Computed values

formula & space group & system & theory & theoretical band gap [eV] & measured \\
\hline
Ag$_{3}$Al & Pm-3m & with the lattice vectors of Ag$_{3}$In & HSE06 hybrid DFT & 0.00 & - \\
CaPN & P2$_{1}$/m & - & HSE06 hybrid DFT & 0.00 & - \\
Hf$_{2}$VSe$_{4}$Te$_{2}$ & P3m1 & with the lattice vectors of Hf$_{2}$SnSe$_{4}$Te$_{2}$ & MGGAC & 0.00 & - \\
FeNbF$_{6}$ & Fm-3m & - & MVS & 0.00 & - \\
TeSe$_{3}$O$_{12}$ & P2 & under +3% shear between [001] and [010] & HSE06 hybrid DFT & 2.81 & - \\
ordered RaMg$_{2}$Se$_{2.5}$S$_{0.5}$ & C2 & - & HSE06 hybrid DFT & 2.69 & - \\
Y$_{2}$MoAl$_{3}$ & R-3m & - & HSEsol+SOC & 0.00 & - \\
Sn$_{2}$Cd$_{3}$SSe$_{4}$ & Imm2 & with the lattice vectors of Zn$_{2}$Cd$_{3}$SSe$_{4}$ & HSE06 hybrid DFT & 1.12 & - \\
ZnIn3AsTe4 & P1 & - & HSEsol & 1.33 & - \\
CaIn2O4 & Cmcm & +0.5% biaxial strain in the (100) plane & HSE06 hybrid DFT & 3.17 & unstrained CaIn2O4 (orthorhombic, Pnma): band gap 3.88 eV (powder, diffuse reflectance) \\
NaLi$_{2}$LaP$_{2}$ & P-3m1 & - & GW (G0W0@PBE) & 1.05 & - \\
Ta$_{2}$V & P4/nmm & - & HSEsol & 0.00 & - \\
chalcopyrite MgSiN$_{2}$ & I-42d & - & GAM & 3.77 & MgSiN2 (Pna21): band gap 5.6 eV (X-ray emission and absorption) \\
Ba$_{2}$MgS$_{2}$Br$_{2}$ & I4/mmm & - & HSE06 hybrid DFT & 3.45 & - \\
InGa4P2As3 & R3m & - & AM05 & 0.56 & - \\
Hf$_{2}$Al & I4/mcm & - & WC & 0.00 & - \\
ZrCo$_{2}$Al & I4/mmm & - & HISS & 0.00 & - \\
BeCuAgGeTe$_{4}$ & I-4 & - & vdW-DF2 & 0.00 & - \\
ZrTeSeCl$_{2}$ & Cm & - & HSE12 & 1.13 & - \\
BaSbSi & P-6m2 & on the lattice of BaGeSi & HSE06 hybrid DFT & 0.00 & - \\
CrB & Cmcm & +1.5% shear strain between [001] and [010] & HSE06 hybrid DFT & 0.00 & unstrained CrB (orthorhombic, Bf type, Cmcm): band gap 0 eV (metallic, no gap) \\
Ti3Ru3Ir2RhAl3 & Imm2 & - & HSE06 hybrid DFT & 0.66 & - \\
Ga2AlBP4 & R3m & on the lattice of Ga2AlBAs4 & DFT (PBEsol) & 0.61 & - \\
ordered Sn$_{0.5}$Ge$_{0.5}$Se$_{0.5}$Te$_{0.5}$ & Pmc2$_{1}$ & - & rVV10 & 0.60 & - \\